[r2SCAN+rVV10] Hg1 O8 Sm1 W2 (space group P-1): formation energy = -2.5 eV/atom
[HSEsol] B1 Be2 Cu1 S4 (space group I-4): formation energy = -0.8 eV/atom
[r2SCAN] GaGeNbO6 (space group I-4): density = 5.92 g/cm³, energy above competing phases = 71 meV/atom, cohesive energy = 5.60 eV/atom
[r2SCAN] Cs1 Ge4 Si2 Te6 Ti6 (space group Fmmm): formation energy = -0.7 eV/atom
[HSE06+D3] titanium dioxide (space group R-3): computed least direct gap = 4.78 eV, density = 3.68 g/cm³, energy above competing phases = 95 meV/atom [measured: TiO2 (anatase, I41/amd): smallest direct gap 3.5 eV; TiO2 (rutile, P42/mnm): density 4.2 g/cm³ (specific gravity)]
[phonons at Γ and the response to a field (r2SCAN+rVV10)] InAl2Sb3 (space group Cc): static permittivity, as AMSET was given it = 12.9, polar phonon's effective energy = 28 meV
[r2SCAN+U] monoclinic lanthanum nickel manganite: largest atomic moment = 2.73 μB, magnetisation = 0.50 T, lead of parallel spins over the best other order = 30 meV per magnetic atom [measured: net moment 0.495 μB/atom (roughly, at 5 K, from the saturation magnetisation, on a polycrystal); La2NiMnO6 (double perovskite): ordered moment 3 μB (ceramic, for Mn, neutron diffraction)]
[r2SCAN] Hf1 Nb4 Ti1 (space group P4/mmm): volume = 19 Å³/atom
[G0W0 from r2SCAN] Te4 Zr5 (space group I4/m): lifetime of electrons at 2 eV by G0W0 = 5.6 fs, inelastic mean free path of electrons at 2 eV by G0W0 = 1.6 nm, inelastic mean free path of electrons at 5 eV by G0W0 = 0.5 nm, lifetime of holes at 2 eV by G0W0 = 3.9 fs, inelastic mean free path of holes at 2 eV by G0W0 = 1.0 nm
[r2SCAN] Al2 Ni1 Ru1 (space group Fm-3m), (111) surface, no spin: surface energy = 2.4 J/m2
[r2SCAN] Ba3 Cs2 O1 (space group Pmmn): least plasma energy over polarisations = 1.84 eV, ratio of the second-greatest to the greatest of the three principal plasma energies = 0.84, share of sunlight that a flat surface absorbs = 48 %, transmittance of daylight through a film 10 nm thick = 82 %, plasmonic quality −ε1/ε2 at 633 nm = 1.03, reflectance at 633 nm = 52 %
[r2SCAN+U] Mg4 Ni1 O5 (space group P6_3/mmc): shear modulus = 121 GPa, Young's modulus = 295 GPa